DFT results

Calculations on HfMoN2 (P-3m1) with GGA-PBE yield a volume of 11.0 Å³/atom.
Calculations on Ga3AlO6 (Cm) (at 12 GPa) with SevenNet-l3i5 (machine-learned potential) yield a volume of 9.9 Å³/atom.
With r²SCAN+D3(BJ)-ATM, we obtain for In3GaSe4 (Cm) (+2.4% uniaxial strain along [010]) a volume of 28.8 Å³/atom.
Experiment gives AlN (P63mc) at ambient pressure a volume of 10.43 Å³/atom (diffraction). With LAK, we obtain for wurtzite aluminium nitride (P63mc) (at 10 GPa) a volume of 10.0 Å³/atom.
Calculations on SnGeN2 (I-42d) (at 6 GPa) with GGA-PBE yield a volume of 14.0 Å³/atom.
Calculations on InBAsSb (Pmm2) with GGA-PBEsol yield a volume of 22.6 Å³/atom.
With PET-OMat-S (machine-learned potential), we obtain for zinc-blende MnN (F-43m) (-1% biaxial strain in the (110) plane) a volume of 9.9 Å³/atom.
Calculations on GaB7N4P4 (Pmm2) with GFN1-xTB (tight binding) yield a volume of 12.8 Å³/atom.
With r²SCAN+D3(BJ)-ATM, we obtain for TaNb3P4 (C2) (+3% biaxial strain in the (001) plane) a volume of 16.5 Å³/atom.
Calculations on SnGe3 (R3m) (-1% uniaxial strain along [0001]) with GFN1-xTB (tight binding) yield a volume of 26.1 Å³/atom.
Calculations on InAlNSb (P3m1) with GGA-PBEsol yield a volume of 21.4 Å³/atom.
Calculations on HgZn3S2Se2 (Amm2) (-1% biaxial strain in the (010) plane) with Stillinger-Weber (force field) yield a volume of 22.4 Å³/atom.
Calculations on Fe3Al (Fm-3m) (at 12 GPa) with GGA-PBEsol yield a volume of 10.7 Å³/atom.
With GGA-PBEsol, we obtain for Mg3Al (Pm-3m) a volume of 20.6 Å³/atom.
As measured, unstrained CaCl2 (Pnnm) has a volume of 28.09 Å³/atom (diffraction). With PET-OMAD-S (machine-learned potential), we obtain for hydrophilite (calcium dichloride) (+2.4% biaxial strain in the (010) plane) a volume of 28.1 Å³/atom.
With r²SCAN, we obtain for TaMo (R-3m) a volume of 16.7 Å³/atom.
Calculations on Ga6InAlN8 (P-42m) (-1% biaxial strain in the (001) plane) with PET-OMAD-S (machine-learned potential) yield a volume of 11.6 Å³/atom.
Calculations on Zr3Al3C5 (P63/mmc) with SevenNet-l3i5 (machine-learned potential) yield a volume of 12.3 Å³/atom.
Calculations on PtPdSi2 (Pmc21) with r²SCAN yield a volume of 15.0 Å³/atom.
Calculations on Cd3Zn3SeTe5 (Cm) with PET-OMat-S (machine-learned potential) yield a volume of 31.8 Å³/atom.
Calculations on BiSbTe (P3m1) with PET-MAD-S 1.6 (machine-learned potential) yield a volume of 34.5 Å³/atom.
With PET-OMat-S+D3(BJ) (machine-learned potential), we obtain for HfTi2VO8 (Pm) (+2.4% uniaxial strain along [100]) a volume of 11.0 Å³/atom.
With GGA-PBE, we obtain for HfZr (P-6m2) a volume of 22.9 Å³/atom.
Experimentally, unstrained Na2WO4 (Fd-3m) has a volume of 13.59 Å³/atom (298 K, diffraction). With GGA-PBEsol, we obtain for Na2WO4 (disodium tungstate) (Fd-3m) (-4.5% uniaxial strain along [111]) a volume of 13.3 Å³/atom.